Computed values

1. MgZn5O6 (Cm), -1.2% biaxial strain in the (001) plane: SevenNet-0 (machine-learned potential) volume 12.2 Å³/atom
2. ordered Mg0.4Zn0.6O (R3m): MACE-MPA-0 (machine-learned potential) energy of formation -2.04 eV/atom
3. MoCr3O8 (Cmmm), at a pressure of 6 GPa: DFT (r2SCAN) net moment 0.67 μB/atom
4. InGaAl2N4 (Pm): HSE06@PBE theoretical smallest direct gap 2.854 eV
5. Ge2SbScSe5, sheet: hybrid DFT (HSE06) (remark: doubtful) ionization energy 4.93 eV
6. wurtzite InN (P63mc): hybrid DFT (HSE06) theoretical band gap 0.54 eV; vs experimental value: band gap = 0.67 eV (direct)
7. CoAu3AgCd3 (P4mm): DFT (r2SCAN) density of states within about 0.2 eV of the Fermi level 0.293 states/eV per atom, spin polarisation near the Fermi level -8.19 %, largest spin moment on one atom 1.973 μB
8. PdRuSi (Amm2): DFT-PBE density of states within about 0.2 eV of the Fermi level 0.570 states/eV per atom
9. ordered Ga0.5Al0.5BN2 (Cm), +2.4% (001) biaxial strain: DFT-PBEsol longest distance from N to its first shell of neighbours 1.856 Å, strain normal to the (001) plane -1.272 %
10. InGa4AlN6 (Cm): revPBE hole mass (harmonic mean over directions) 0.510 m_e
11. wurtzite BAs (P63mc), -2% biaxial strain in the (0001) plane: DFT-PBE theoretical smallest direct gap 2.538 eV; vs experimental value: unstrained BAs (zinc blende, F-43m): smallest direct gap = 4.12 eV (300 K, spectroscopic ellipsometry)
12. HgZn3S3Se (P3m1): HSE06@PBE theoretical band gap 1.91 eV
13. WSSe, free-standing 2D crystal, +3% in-plane uniaxial strain perpendicular to the shortest lattice vector: PET-OMat-S (machine-learned potential) energy relative to the unstrained cell 9.360 meV/atom, uniaxial stress, positive in tension 3.222 N/m
14. ordered Sc0.875Al0.125N (C2/m): SevenNet-0 (machine-learned potential) bulk modulus 192 GPa
15. NiCo2Se4 (Fd-3m), -3% biaxial strain in the (001) plane: DFT (r2SCAN) density of states within about 0.4 eV of the Fermi level 0.453 states/eV per atom
16. Pt2AgZn (P4/mmm): DFT-PBE volume 15.6 Å³/atom
17. NbSiO4 (P2): DFT (r2SCAN) volume 17.3 Å³/atom
18. Sr2ZrSnO6 (P4/mmm), at a pressure of 4 GPa: rev-vdW-DF2 theoretical band gap 4.16 eV
19. Ti6AlSiC4 (P-6m2), uniaxial strain ε = -3% along [11-20]: DFT (LDA) volume 11.6 Å³/atom
20. ordered HfS0.5Se1.5 (P3m1), -1.5% (0001) biaxial strain: MACE-MPA-0+D3(BJ) (machine-learned potential) lowest optical phonon at the zone centre (negative if imaginary) 24.44 cm⁻¹
21. Cd2SSe (P3m1): DFT (LDA) theoretical band gap 0.50 eV
22. NaLi7O4 (Cm), -0.5% biaxial strain in the (010) plane: DFT-PBE (remark: doubtful) hole mass (harmonic mean over directions) 1.918 m_e
23. InS (C2/m): PBEsol+D3(BJ) theoretical band gap 0.71 eV; vs experimental value: InS (orthorhombic, Pnnm): band gap = 1.9 eV
24. TiNbN2 (Pmm2), fixed TiWN2 cell: DFT-PBEsol bulk modulus 352 GPa
25. W3AlC2 (P63/mmc): PET-OMat-S (machine-learned potential) energy of formation 0.07 eV/atom
26. Ni2NBr (P-6m2): SevenNet-0 (machine-learned potential) volume 12.6 Å³/atom
27. YRu2P2 (I4/mmm): DFT-PBEsol energy of formation -1.12 eV/atom
28. Mg2PdZn (P4/mmm), uniaxial strain ε = -2% along [110]: DFT (r2SCAN) (remark: doubtful) mean Fermi velocity 9.669 10⁵ m/s
29. Sr2HfNbO6 (P4/mmm): SevenNet-0 (machine-learned potential) volume 14.0 Å³/atom
30. ZrOS (F-43m): WC mean electron mass 0.43 m_e
31. Ruddlesden-Popper Ba2SnO4 (I4/mmm): DFT (LDA) theoretical smallest direct gap 3.203 eV
32. ordered Na0.5Li0.5LaSn2O6 (Pm): PBEsol+U hole mass (harmonic mean over directions) 2.646 m_e